DFT results

formula & space group & case & method & average volume per atom [Å³/atom] & lab value \\
\hline
monoclinic Al$_{2}$RhRu$_{2}$Ti & P2/m & - & r2SCAN+D3(BJ)-ATM & 13.5 & - \\
orthorhombic Co$_{2}$V & Immm & - & MACE-MPA-0 (machine-learned potential) & 11.2 & - \\
Mg2Zr2Hg & I4/mmm & - & rev-vdW-DF2 & 21.6 & - \\
orthorhombic GeTiV & Ima2 & - & MACE-MPA-0 (machine-learned potential) & 15.2 & - \\
monoclinic AsCa$_{2}$Mg$_{2}$P$_{2}$SbSr$_{2}$ & Cm & - & PBEsol & 26.0 & - \\
Ta2NbSnS8 & Pmm2 & - & HSE06+D3(BJ) & 19.2 & - \\
Hf4AlPb & I422 & - & HSE06 & 21.7 & - \\
cubic Cu$_{3}$V & Pm$\bar{3}$m & - & r2SCAN & 12.6 & - \\
antiperovskite Ba3SnO & Pm-3m & - & r2SCAN & 32.6 & volume 32.34 Å³/atom (diffraction) \\
orthorhombic PSbSiZn & I2$_{1}$2$_{1}$2$_{1}$ & - & HSE06 & 23.1 & - \\
anatase hafnium dioxide & I4$_{1}$/amd & +2% [001] uniaxial strain & PET-OMAD-S+D3(BJ) (machine-learned potential) & 13.7 & unstrained HfO2 (P21/c): volume 11.53 Å³/atom (diffraction) \\
orthorhombic Ca$_{2}$PbTe$_{3}$ & Immm & - & r2SCAN & 33.5 & - \\
Ta3As & Pm-3n & - & MACE-MPA-0 (machine-learned potential) & 17.2 & Ta3As (C2/c): volume 17.00 Å³/atom (diffraction) \\
cubic ordered Mg$_{0.75}$Cd$_{0.25}$S & P$\bar{4}$3m & - & vdW-DF3-opt2 & 23.3 & - \\
hexagonal AsAuCa & P$\bar{6}$m2 & +1.5% [1$\bar{1}$00] uniaxial strain & HSE06 & 23.1 & - \\
rhombohedral Ba$_{2}$FN & R$\bar{3}$m & - & BEEF-vdW & 24.0 & - \\
trigonal CdSe$_{2}$Sn$_{2}$Te & P3m1 & (0001) in-plane biaxial strain of -1.5% & r2SCAN-L & 27.7 & - \\
tetragonal Ta$_{5}$W & P4/mmm & - & HSEsol & 17.3 & - \\
stishovite (silicon dioxide) & P4$_{2}$/mnm & -1% [100] uniaxial strain & mBEEF & 7.7 & unstrained SiO2 (P42/mnm): volume 7.75 Å³/atom (diffraction) \\
SnGeN2 & I-42d & - & PET-MAD-S 1.6 (machine-learned potential) & 14.4 & - \\
orthorhombic OSeSi & I2$_{1}$2$_{1}$2$_{1}$ & - & PBEsol & 20.4 & - \\
MgY3O & Pm-3m & - & PET-OMAD-S (machine-learned potential) & 21.7 & - \\
2H-tungsten disulphide & P6$_{3}$/mmc & +3% [11$\bar{2}$0] uniaxial strain & r2SCAN+D3(BJ) & 18.3 & unstrained WS2 (P63/mmc): volume 17.68 Å³/atom (diffraction) \\
hexagonal ordered W$_{0.8}$Mo$_{0.2}$N & P$\bar{6}$m2 & - & r2SCAN-L & 10.3 & - \\
orthorhombic CLaNi$_{2}$P & Cmcm & - & optPBE-vdW & 14.6 & - \\
InAl3Ga2N6 & Cm & +3% biaxial strain in the (001) plane & r2SCAN & 12.0 & - \\
monoclinic LaNbO$_{6}$Sr$_{2}$ & C2/m & - & SevenNet-0 (machine-learned potential) & 15.6 & - \\
monoclinic AlGaInN$_{3}$ & Cm & - & SevenNet-0 (machine-learned potential) & 12.6 & - \\
rock-salt indium(III) arsenide & - & (001) in-plane biaxial strain of -1% & HISS & 22.2 & unstrained InAs (F-43m): volume 27.79 Å³/atom (diffraction) \\
monoclinic NbP$_{2}$ (niobium diphosphide) & C2/m & +2.4% [010] uniaxial strain & r2SCAN & 16.3 & - \\
orthorhombic Cd$_{3}$SSe$_{2}$TeZn & Amm2 & - & PET-OMat-S+D3(BJ) (machine-learned potential) & 27.6 & - \\
monoclinic AlBiGaP & Cc & - & LC-ωPBE & 24.2 & - \\